Calculated properties

t-zirconium oxide, -1.5% isotropic strain within the (110) plane by PBE -> unit cell dimension a 3.607 angstrom, c-axis length 5.201 angstrom, ρ$_{calc}$ 6.049 g/cm³, average nearest-neighbor distance ⟨d$_{NN}$⟩ 2.080 angstrom, minimum first-shell coordination distance d$_{min}$ of Zr 2.080 angstrom, longest Zr bond length in the first coordination shell 2.080 angstrom; vs measured: unstrained ZrO2 (P42/nmc): a = 3.599, c = 5.159 Å (powder X-ray diffraction); unstrained ZrO2 (tetragonal, P42/nmc): density 6.1 g/cm³ (theoretical density)
Mg$_2$AlVO$_6$ [Cc] by PBEsol0 -> theoretical smallest valence-to-conduction band gap at the same k-point 5.331 eV
Pb2CoZnSe4 [P4/mmm] by revTPSS -> density of states within about 0.2 eV of the Fermi energy 0.362 states/eV per atom, spin polarization near E$_F$ -59.32 %
GeSb$_2$SeTe$_3$, ultrathin sheet, -0.5% uniaxial strain along the shortest lattice vector by HSE06 (remark: doubtful) -> electron affinity (EA) 4.6 eV
WSeTe [P6$_3$mc], -1.5% isotropic strain within the (0001) plane by GW (G0W0@PBE) -> theoretical bandgap energy 1.0 eV
Ta$_4$WMo$_3$N$_8$ [C2/m] by PET-OMat-S (machine-learned potential) (remark: without LO-TO splitting) -> ω$_{max}$(Γ) 595 1/cm
Pb5Sn5S6Te4 [Cm], +1.2% biaxial strain in the (100) plane by PET-OMAD-S (machine-learned potential) -> average volume per atom 28 Å^3/atom
ordered ZnS$_{0.5}$Se$_{0.5}$ [P3m1], ε_[0001] = +0.5%, uniaxial by PBEsol -> average transverse strain -0.126 %
ordered Cd$_{0.75}$Hg$_{0.25}$O [Pm$\bar{3}$m] by revPBE -> average volume per atom 14 Å^3/atom
ScB$_2$N$_3$ [P3m1] by r2SCAN (remark: doubtful: it includes the strain energy of another functional's geometry) -> formation enthalpy -0.8 eV per atom
cubic mercury(II) fluoride by MACE-MPA-0 (machine-learned potential) -> bulk elastic modulus 95 GPa; vs measured: bulk modulus 94.4 GPa (powder, high-pressure X-ray diffraction)
ordered CdSe$_{0.4}$Te$_{0.6}$ [I$\bar{4}$m2] by PBEsol -> unit cell dimension a 4.484 angstrom, c-axis length 31.49 angstrom, ρ$_{calc}$ 5.785 g/cm³, average nearest-neighbor distance ⟨d$_{NN}$⟩ 2.716 angstrom, minimum first-shell coordination distance d$_{min}$ of Te 2.790 angstrom, longest Te bond length in the first coordination shell 2.794 angstrom